Crystal  Space group  System  experiment  Theory  Remark  Result
Sb2SeTe2  R-3m  sheet, 3 layers  -  PBE+D2  doubtful  IP 4.5 eV
SnSiGe2  P1  neutral Sn vacancy (site 2 of 3), 24-atom cell, from the pure elements  -  LAK  doubtful: it includes the strain energy of another functional's geometry  defect formation enthalpy ΔHf 2.3 eV
ordered In0.4Ga0.6P  R3m  (11-20) facet, 7.9 Å film  -  rSCAN  -  electron affinity 4.1 eV
Sb4Se3STe2  Pm  -  -  r²SCAN+D4  -  formation energy from the elements -0.2 eV atom⁻¹
body-centered cubic Sr  -  -  Sr (Fm-3m): volume 56.32 Å³/atom (diffraction)  PBE+D3  -  atomic volume 53 Å³/atom
Zn5S3SeTe  Cm  neutral Se on the S site (site 3 of 3), 30-atom cell, from the pure elements  -  GGA-PBE  -  defect formation enthalpy ΔHf 0.1 eV
B2 AuZn  Pm-3m  (110) surface, 9.0 Å film  bulk AuZn (CsCl type, Pm-3m): band gap 0 eV (a metal, no gap)  WC  -  computed band gap 0.0 eV
Au2SO4  Fddd  2D sheet, 4 layers  -  HSE  -  IP 6.2 eV
ordered In0.25Ga0.75As  P-4m2  -  In0.25Ga0.75As (alloy, F-43m): band gap 1.18 eV (film, strained on GaAs, optical measurement)  GGA-PBEsol  -  computed band gap 0.3 eV
HfWN2O2  Pc  -  -  GGA-PBEsol  -  atomic volume 11 Å³/atom
orthorhombic-I HfO2  Pbca  (001) surface, 15.1 Å film  -  vdW-DF-C09  -  IP 7.2 eV
niobium vanadium carbide (Nb4V2C3)  C2/m  -  -  MACE-MPA-0 (machine-learned potential)  doubtful: the cell is unstable against strain in DFT  Hill-averaged shear modulus GH 77.33 GPa; VRH Young's modulus 208.1 GPa; νH 0.345; vL (polycrystal) 6.768 km/s; isotropic aggregate VS 3.289 km/s; Debye temperature from elastic constants 466.1 K
tin oxide (SnO)  Pmn21  2D sheet, 2 layers  SnO (P4/nmm): electron affinity 3.8 eV (printed film about 4 nm thick, UPS)  HSE06@PBE  -  electron affinity 2.9 eV
TaTiGe2Si2  F222  -  -  WC  -  computed band gap 0.0 eV
ordered Sc0.5In0.5N  P3m1  -  -  GGA-PBE  -  me* 0.21 m_e
BN  Fmm2  neutral B vacancy defect, 24-atom cell, B-rich  -  r²SCAN  doubtful: it includes the strain energy of another functional's geometry  defect formation enthalpy ΔHf 10.3 eV